Simulation summary

With r2SCAN+D3(BJ), we obtain for C$_{2}$N$_{2}$Te$_{3}$ (space group Pnma) (+1.2% biaxial strain in the (100) plane) a calculated lowest direct band-gap energy E$_{dir}$ of 1.766 eV.
With LAK, we obtain for C$_{10}$H$_{10}$Ru (space group Pnma) (+1.5% shear strain between [100] and [001]) a calculated lowest direct band-gap energy E$_{dir}$ of 3.986 eV.
Calculations on the zinc aluminum telluride Zn$_{2}$Al$_{2}$Te$_{5}$ (space group P-3m1) with HSE06+D3(BJ) (remark: doubtful) yield a calculated lowest direct band-gap energy E$_{dir}$ of 0.513 eV.
Calculations on the indium telluride In$_{2}$Te$_{3}$ (space group Cmc2$_{1}$) (+0.5% biaxial strain in the (001) plane) with HSE12 yield a calculated lowest direct band-gap energy E$_{dir}$ of 1.222 eV. As measured, unstrained In2Te3 (F-43m) has a smallest direct gap of 1.14 eV (298 K).
Calculations on B$_{6}$As$_{5}$Sb (space group Cm) (-1% biaxial strain in the (001) plane) with GLLB-SC yield a calculated lowest direct band-gap energy E$_{dir}$ of 1.540 eV.
Calculations on the lead zirconium titanium nitride Pb$_{2}$ZrTiN$_{4}$ (space group P4mm) with r2SCANh yield a calculated lowest direct band-gap energy E$_{dir}$ of 1.298 eV.
Calculations on CuBr3 (space group R-3m) with HSE06 yield a calculated lowest direct band-gap energy E$_{dir}$ of 0.468 eV.
With HSE06, we obtain for In$_{4}$BAs$_{3}$Sb$_{2}$ (space group Cm) (+2% biaxial strain in the (001) plane) a calculated lowest direct band-gap energy E$_{dir}$ of 0.168 eV.
Calculations on C$_{14}$H$_{12}$F$_{4}$I$_{2}$N$_{2}$ (space group P2$_{1}$/c) with rVV10 yield a calculated lowest direct band-gap energy E$_{dir}$ of 3.049 eV.
Calculations on Zr$_{4}$Fe$_{2}$Pt$_{2}$SbAs$_{3}$ (space group C2) (-4.5% biaxial strain in the (100) plane, other dimensions held) with r²SCAN yield a calculated lowest direct band-gap energy E$_{dir}$ of 1.746 eV.
Calculations on cubic perovskite SrSiO$_{3}$ with PBEsol yield a calculated lowest direct band-gap energy E$_{dir}$ of 3.598 eV.
With HSE06+D3, we obtain for C$_{12}$H$_{4}$F$_{4}$Cl$_{2}$Se$_{2}$ (space group P-1) (-1% uniaxial strain along [010]) a calculated lowest direct band-gap energy E$_{dir}$ of 2.632 eV, an energy relative to the unstrained structure of 0.213 meV atom⁻¹ and a uniaxial stress (tension positive) of -0.545 GPa.
With evGW0@r2SCAN, we obtain for BaCaTi2O6 (space group Pmm2) (on the lattice of BaSrTi2O6) a calculated lowest direct band-gap energy E$_{dir}$ of 4.629 eV.
With HSE06, we obtain for LaSF (space group P4/nmm) (-0.5% biaxial strain in the (001) plane) a calculated lowest direct band-gap energy E$_{dir}$ of 2.152 eV. As measured, unstrained LaSF (P4/nmm) has a band gap of 2.71 eV (powder, diffuse reflectance).
With HSE06, we obtain for alpha-NbO2 (space group I41/a) (+2.4% shear strain between [001] and [110]) a calculated lowest direct band-gap energy E$_{dir}$ of 1.603 eV, an energy relative to the unstrained structure of 1.999 meV atom⁻¹ and a τ$_{shear}$ of 2.273 GPa.
Calculations on the potassium calcium mercury antimonide KCaHgSb (space group P-43m) (on the lattice of KBaHgSb) with HSE06 yield a calculated lowest direct band-gap energy E$_{dir}$ of 1.389 eV.
Calculations on Cs$_{2}$CoSeSF (space group Cm) (+2% uniaxial strain along [11-20]) with SCAN0 yield a calculated lowest direct band-gap energy E$_{dir}$ of 2.887 eV.
Calculations on the zinc indium aluminum selenide Zn$_{3}$InAlSe$_{6}$ (space group R3) with evGW0@PBEsol yield a calculated lowest direct band-gap energy E$_{dir}$ of 2.455 eV.
With HSE06, we obtain for InGaB4As6 (space group Cm) (-3% uniaxial strain along [001], other dimensions held) a calculated lowest direct band-gap energy E$_{dir}$ of 0.964 eV, an energy relative to the unstrained structure of 11.44 meV atom⁻¹ and a uniaxial stress (tension positive) of -7.965 GPa.
With HSE06, we obtain for the lithium magnesium fluoride Li$_{2}$MgF$_{4}$ (space group Cmmm) a calculated lowest direct band-gap energy E$_{dir}$ of 10.13 eV.
With HSE06, we obtain for HgB$_{4}$O$_{7}$ (space group Cmcm) a calculated lowest direct band-gap energy E$_{dir}$ of 4.965 eV.
Calculations on Hf2Sn3Te10 (space group P-3m1) (+2% biaxial strain in the (0001) plane, other dimensions held) with MVS yield a calculated lowest direct band-gap energy E$_{dir}$ of 0.792 eV.
With HSE12s, we obtain for Na$_{2}$SrSiSe$_{4}$ (space group I-42m) a calculated lowest direct band-gap energy E$_{dir}$ of 3.347 eV.
Calculations on C$_{2}$H$_{3}$AuClN (space group P2$_{1}$/m) (at 1 GPa) with r2SCAN+D3(BJ) yield a calculated lowest direct band-gap energy E$_{dir}$ of 3.697 eV.
With GW (G0W0@PBE), we obtain for YAuO2 (space group P63/mmc) a calculated lowest direct band-gap energy E$_{dir}$ of 3.696 eV.
Calculations on HfZrGe2O8 (space group P-42m) with mBJ yield a calculated lowest direct band-gap energy E$_{dir}$ of 2.991 eV.
Calculations on chalcopyrite MgSiAs$_{2}$ with SCAN yield a calculated lowest direct band-gap energy E$_{dir}$ of 1.491 eV. In experiments on it, the optical gap is 1.83 eV (at an unstated temperature).
With r²SCAN, we obtain for ordered AlP$_{0.4}$As$_{0.6}$ (space group I-4m2) (at 1 GPa) a calculated lowest direct band-gap energy E$_{dir}$ of 1.865 eV.
With r2SCAN+rVV10, we obtain for LaTaO4 (space group Cmc21) (+3% uniaxial strain along [100]) a calculated lowest direct band-gap energy E$_{dir}$ of 3.713 eV.
Calculations on β-GaS with r2SCAN+rVV10 yield a calculated lowest direct band-gap energy E$_{dir}$ of 2.233 eV. In experiments on it, the smallest direct gap is 3.05 eV.
With B3LYP, we obtain for In$_{5}$AlP$_{5}$Sb (space group Pmm2) a calculated lowest direct band-gap energy E$_{dir}$ of 1.260 eV.
Calculations on N (space group C2/c) (at 6 GPa) with DD-r2SCANH yield a calculated lowest direct band-gap energy E$_{dir}$ of 12.72 eV. In experiments on N2 (Pa-3), the optical gap is 8.5 eV (film, 6 K, VUV absorption).